First-principles data

We ran HSE on ZrRbCsF6 (space group F-43m) and found that its theoretical lowest direct bandgap is 9.40 eV.

When Sc2BrCl2 (space group C2/m) is calculated with r²SCAN, the theoretical lowest direct bandgap is 0.80 eV.

When KEu2InS4 (space group I-42m) is calculated with r2SCAN+rVV10, the theoretical lowest direct bandgap is 0.21 eV.

We ran HSE on In2Se2S (space group R3m) and found that its theoretical lowest direct bandgap is 1.62 eV.

When Mn2O5As (space group C2/c) is calculated with r²SCAN, the theoretical lowest direct bandgap is 0.80 eV.

We ran r²SCAN on Cr2CuSe2SCl (space group P4_1) and found that its theoretical lowest direct bandgap is 0.89 eV.

We ran GGA-PBE on LiZnH2(BH4) (space group Cc) and found that its theoretical lowest direct bandgap is 3.98 eV.

We ran HSE on Si2B2O7 (space group C2) and found that its theoretical lowest direct bandgap is 8.45 eV.

We ran r2SCAN+U on Ni2Rb2F9 (space group Pm-3m) and found that its theoretical lowest direct bandgap is 1.57 eV.

We ran HSE on La3SbO3 (space group C2/m) and found that its theoretical lowest direct bandgap is 1.44 eV.

We ran PBE0 on SrLa6Zr6F44 (space group R3) and found that its theoretical lowest direct bandgap is 9.43 eV and its mass density is 3.39 g/cm3.

When M'-type gadolinium orthotantalate is calculated with r2SCAN+rVV10, the theoretical lowest direct bandgap is 4.78 eV.

We ran r²SCAN on LiBeAs (space group P4/nmm) and found that its theoretical lowest direct bandgap is 1.76 eV.

We ran HSE on CsCl-type caesium iodide (space group Pm-3m) and found that its theoretical lowest direct bandgap is 4.89 eV. Experimentally, CsI (Pm-3m) has a band gap of 6.2 eV.

We ran HSE on platinic bromide (space group Fdd2) and found that its theoretical lowest direct bandgap is 0.73 eV.

We ran PBE0 on strontium silicofluoride (space group F-43m) and found that its theoretical lowest direct bandgap is 10.87 eV, its mass density is 3.41 g/cm3 and its ΔE vs. competing phases is 38 meV atom⁻¹.